Calculated properties

ordered Hf₀.₅Ti₀.₅O₂ (space group P4̄m2, #115) by PBEsol -> formation energy from the elements -3.30 eV/atom; vs measured: HfTiO4 (orthorhombic alpha-PbO2 type, disordered, Pbcn): formation enthalpy -2034 kJ/mol, or -3.513 eV/atom (powder, 298 K, oxide-melt solution calorimetry with tabulated oxide enthalpies)
Nb1 O6 Pb1 Sn1 Zr1 (space group Imm2, #44) by PBEsol -> formation energy from the elements -2.29 eV/atom
Ca1 O3 Ti1 (space group P4mm, #99) by AM05 -> formation energy from the elements -3.31 eV/atom; vs measured: Ca1 O3 Ti1 (perovskite, Pnma): formation enthalpy -1661 kJ/mol (298.15 K)
Ga1 Ge1 In1 O4 (space group R3m, #160) by SevenNet-0 (machine-learned potential) -> formation energy from the elements -1.47 eV/atom
VWSi4 (space group Cmmm) by r2SCAN+rVV10 (remark: doubtful: it includes the strain energy of another functional's geometry) -> formation energy from the elements -0.38 eV/atom
Hf2 N6 Nb3 V1 (space group P3m1, #156) by PBE (remark: doubtful: it includes the strain energy of another functional's geometry) -> formation energy from the elements -1.30 eV/atom
F6 Rb2 Ru1 (space group P3̄m1, #164) by PBE -> formation energy from the elements -2.34 eV/atom
Bi6 Se2 Te7 (space group C2/m, #12) by rev-vdW-DF2 -> formation energy from the elements -0.25 eV/atom
Ag3 Pd1 Sn4 (space group P2/m, #10) by vdW-DF2 -> formation energy from the elements 0.00 eV/atom
Ti4MoN5 (space group R-3m) by PBE -> formation energy from the elements -1.42 eV/atom
N2 Nb1 V1 (space group P6̄2m, #189) by LDA (remark: doubtful: it includes the strain energy of another functional's geometry) -> formation energy from the elements -1.53 eV/atom
O6 Pb2 Sn1 Ti1 (space group I4/m, #87) by SevenNet-0 (machine-learned potential) -> formation energy from the elements -1.88 eV/atom
C1 Si1 (space group Pm, #6) by BLYP (remark: doubtful: it includes the strain energy of another functional's geometry) -> formation energy from the elements 0.80 eV/atom; vs measured: C1 Si1 (phase not stated): formation enthalpy -15 kcal/mol (298 K)
ordered Cd₀.₅Hg₀.₅S₀.₅Se₀.₅ (space group R3m, #160) by optB88-vdW -> formation energy from the elements -0.52 eV/atom
Ti2V2Si3Hf (space group Pmmm) by PBEsol -> formation energy from the elements -0.44 eV/atom
HfSn3Te8 (space group P2/m) by vdW-DF (remark: doubtful: it includes the strain energy of another functional's geometry) -> formation energy from the elements -0.18 eV/atom